* MoCuCo₂ (P4/mmm): WC density of states within about 0.2 eV of the Fermi energy 1.115 states/eV per atom, ⟨vF⟩ 2.589 10⁵ m/s
* HfTaZr₂Si₄ (Pmmm): GGA-PBE (remark: doubtful: it includes the strain energy of another functional's geometry) E_f -0.4 eV per atom
* CsBaSb₄ (Pm), biaxially strained by +1% in the (100) plane, cell otherwise fixed: GGA-PBE density of states within about 0.2 eV of the Fermi energy 0.310 states/eV per atom, strain energy Es 1.086 meV per atom, mean biaxial stress (tension positive) 0.423 GPa
* LaBiFe₂O₆ (R32), ε_biax = -0.8% in the (0001) plane: GGA-PBEsol a 5.417 angstrom, cell length c 13.10 angstrom, density ρ 8.312 g cm⁻³, mean NN distance 2.024 angstrom, shortest O–neighbor distance in the first coordination shell 1.924 angstrom, largest O–ligand distance in the first coordination shell 1.942 angstrom
* FeCoNi2 (Pmm2), +0.5% uniaxial strain along [001]: MEAM (force field) volume 11 Å^3/atom
* Cd₆ZnS₇ (I4̄m2), biaxially strained by -3% in the (110) plane, cell otherwise fixed: Stillinger-Weber (force field) strain energy Es 21.85 meV per atom, mean biaxial stress (tension positive) -5.199 GPa
* AuGaSeTe (R3m): TPSS density of states within about 0.2 eV of the Fermi energy 0.179 states/eV per atom, ⟨vF⟩ 3.988 10⁵ m/s
* TaW (Cmmm): GGA-PBEsol volume 16 Å^3/atom
* CoPt₂Ni (Cmmm): LDA density of states within about 0.2 eV of the Fermi energy 1.385 states/eV per atom, ⟨vF⟩ 2.853 10⁵ m/s, spin polarization around the Fermi energy -49.94 %, largest atomic spin magnetic moment 1.747 μ_B
* Se (C2/m): PBE+D3 ⟨vF⟩ 6.150 10⁵ m/s
* KScHf2O6 (P4/mmm): GGA-PBE (remark: doubtful) harmonic mean of the directional hole effective masses 1.227 m₀
* Pd (Fm3̄m): LDA bulk modulus B 232 GPa [expt.: bulk modulus = 193 GPa (fcc, 298 K, from elastic constants)]
* RbLi₄La (P6/mmm), uniaxial [0001] strain of -1%: r²SCAN+rVV10 density of states within about 0.2 eV of the Fermi energy 0.796 states/eV per atom, strain energy Es 0.125 meV per atom, longitudinal stress in uniaxial tension (+) or compression (−) -0.123 GPa
* Li2MgSb2O7 (I4/mmm): SevenNet-l3i5+D3(BJ) (machine-learned potential) bulk modulus B 111 GPa
* WReS4 (P-6m2): rSCAN magnetization M 0.1 μB/atom
* CuInSn2O6 (Pmm2), +2.4% uniaxial strain along [001], other dimensions held: MACE-MPA-0 (machine-learned potential) strain energy Es 2.390 meV per atom, longitudinal stress in uniaxial tension (+) or compression (−) 2.081 GPa
* 2H-WTe₂ (P6₃/mmc), uniaxial [11̄00] strain of +0.75%: HSE06@PBE calculated minimum direct band gap 1.375 eV
* Pt (Fm3̄m): GGA-PBE volume 16 Å^3/atom [expt.: volume = 15.09 Å³/atom (diffraction)]
* Co₁₂ZnAl₃ (P4/mmm): PET-OMat-S (machine-learned potential) single-crystal elastic constant C44 90.36 GPa, Voigt-Reuss-Hill Poisson ratio ν_VRH 0.374
* BSb, sheet: RPBE (remark: without LO-TO splitting) highest-frequency Γ mode without LO–TO splitting 691 1/cm
* Fe2CoNi (P2/m), +2% uniaxial strain along [010]: r²SCAN calculated band gap 0.0 eV
* SnGe (P63mc), +0.8% uniaxial strain along [11-20]: GFN1-xTB (tight binding) minimum optical phonon frequency ω_min at the Γ point (imaginary modes negative) 27.46 1/cm
* MnCoNi2 (Pmmm), -1.2% uniaxial strain along [100]: WC magnetization M 0.0 μB/atom
* ordered InSe₀.₅S₀.₅ (Pm), biaxially strained by +2.4% in the (001) plane, cell otherwise fixed: PBE+D3(BJ) strain energy Es 8.528 meV per atom, mean biaxial stress (tension positive) 1.978 GPa
* trechmannite (AgAsS₂): GGA-PBE calculated minimum direct band gap 1.257 eV [expt.: AgAsS2 (phase not stated): smallest direct gap = 2.14 eV (293 K, photoconductivity spectral maximum)]
* Ta₅W₂C₇ (R3̄m), at 10 GPa: r²SCAN+D3(BJ)-ATM density of states within about 0.4 eV of the Fermi energy 0.334 states/eV per atom
* ordered InSb₀.₇₅As₀.₂₅ (P4̄3m): GGA-PBE density ρ 5.374 g cm⁻³, mean NN distance 2.779 angstrom, a 6.526 angstrom, average distance from the Sb site to its 4 nearest neighbors 2.859 angstrom
* FeNiTi₂O₆ (R3), ε_biax = +1% in the (0001) plane: GGA-PBE volume 11 Å^3/atom
* MgCePd (P6̄2m): GGA-PBEsol volume 22 Å^3/atom [expt.: volume = 23.25 Å³/atom (diffraction)]
* Tl3Mg (P63/mmc): GGA-PBEsol (remark: doubtful) density of states within about 0.2 eV of the Fermi energy 0.460 states/eV per atom
* CsRbTl₂BrCl₅ (Imm2): HSE06@PBE calculated band gap 1.3 eV
* NbWReS₆, sheet, εyy = +1%, other strain components zero, y in-plane and ⊥ shortest lattice vector: LDA EA 4.8 eV